Computed values

* YLa2Cl3 (C2/m, monoclinic): LDA (remark: doubtful: it includes the strain energy of another functional's geometry) energy of formation -1.60 eV per atom
* Cd3Hg2Te5 (R3m): PBEsol energy of formation -0.29 eV per atom
* LaMgNi2Ga2 (P-3m1), at 9 GPa: PBEsol calculated band gap 0.00 eV
* NiHf3N (Cmcm, orthorhombic): AM05 volume 15.1 Å³ per atom
* PtRh2Hf3 (P4/mmm, tetragonal): r2SCAN energy of formation -0.91 eV per atom
* CoFeTiSi (F-43m, cubic): r2SCAN+SOC density of states within about 0.2 eV of the Fermi level 0.405 states/eV per atom, largest spin moment on one atom 0.750 μB, largest orbital moment on one atom, in size 0.010 μB
* δ-Al3Pd2, (11-20) plane strained biaxially by +2%: r2SCAN volume 16.3 Å³ per atom
* B5N3PAs (Imm2, orthorhombic): r2SCAN+SOC (remark: doubtful) hole mass (harmonic mean over directions) 0.285 m_e
* ordered Mg0.5Hg0.5S (P3m1, trigonal): LDA volume 23.2 Å³ per atom
* Al3AgTi (P3m1, trigonal), at the lattice parameters of TiCuAl3: r2SCAN mean distance to the nearest neighbour 2.556 Å, mean distance from the Ag site to its 11 nearest neighbours 2.700 Å
* H2InI3Br2 (P1): r2SCAN+D3(BJ) mean distance from Br to its nearest neighbour 2.018 Å
* zincblende CdTe: PET-OMAD-S (machine-learned potential) shear modulus (Hill average) 13.58 GPa, Young's modulus (Hill average) 36.66 GPa, elastic constant C11 51.54 GPa, elastic constant C12 35.43 GPa, elastic constant C44 19.25 GPa, Poisson's ratio (Hill average) 0.350 [expt.: shear modulus 14.2 GPa, Young's modulus 37 GPa (zincblende), C11 56.2 GPa (zinc blende, 77 K), C12 36.9 GPa (300 K), C44 19.94 GPa (zincblende, 298 K), Poisson's ratio 0.4]
* AgCoBa2N (P4/mmm, tetragonal): PBEsol density of states within about 0.4 eV of the Fermi level 0.483 states/eV per atom
* Ga3NPSb (P3m1, trigonal): MACE-MPA-0 (machine-learned potential) energy of formation -0.05 eV per atom
* zinc-blende HgSe (F-43m): Stillinger-Weber (force field) volume 28.1 Å³ per atom [expt.: volume 28.15 Å³/atom (diffraction)]
* BiLaNa2Te3S (Pm, monoclinic): r2SCAN static permittivity 22.4
* CdSnCl6 (R-3): HSE06 calculated smallest direct gap 3.292 eV
* VZrI6 (P-31m, trigonal): mBEEF (remark: not the ground state) mean electron mass 0.93 electron masses
* CoRuBaAs2 (I-4m2, tetragonal): BEEF-vdW energy of formation -0.63 eV per atom
* ZnAs2 (Pna21, orthorhombic): PET-MAD-S 1.6 (machine-learned potential) lowest optical phonon at the zone centre (negative if imaginary) 58.19 cm⁻¹
* ordered MoAs0.5P0.5 (Pmc21, orthorhombic): PET-OMAD-S (machine-learned potential) bulk modulus 188 GPa
* ScZrRuIr (F-43m): PBEsol bulk modulus 191 GPa
* CrCu2Br6 (R-3, rhombohedral): r2SCAN+rVV10 lowest optical phonon at the zone centre (negative if imaginary) -107.5 cm⁻¹
* MgSO4 (Pmn21, orthorhombic), at the lattice parameters of CdSO4: HSE06+BSE binding energy of the lowest direct exciton 1.365 eV, refractive index at 589 nm with excitons 1.639 [expt.: unstrained MgSO4 (orthorhombic): refractive index 1.56 (at 589 nm, 298 K)]
* NiFeMn2 (Pmm2, orthorhombic): MEAM (force field) lowest optical phonon at the zone centre (negative if imaginary) 117.2 cm⁻¹
* PdRh2Pt (I-4m2): WC (remark: doubtful: it includes the strain energy of another functional's geometry) energy of formation 0.02 eV per atom
* Hf3S2 (I4/mmm, tetragonal): rVV10 energy of formation -1.17 eV per atom
* AuRu2Y3 (P4/mmm, tetragonal): HSE06 density of states within about 0.4 eV of the Fermi level 0.379 states/eV per atom
* SnPbSi2O8 (P2/m): r2SCAN density 6.850 g/cm³, mean distance to the nearest neighbour 1.842 Å, lattice constant a 4.539 Å, lattice constant b 2.986 Å, lattice constant c 9.127 Å, β of the conventional cell 91.52 °
* ordered Ti3Mo0.5W0.5Co2 (I4/mmm, tetragonal): r2SCAN (remark: without LO-TO splitting) top optical phonon 325 cm⁻¹
* ordered RbTa0.5Nb0.5O3 (Imm2, orthorhombic), at the lattice parameters of K2TaNbO6: HSE06 calculated smallest direct gap 3.390 eV
* Co2FeScC (P4/mmm, tetragonal): LDA net moment 0.05 μB per atom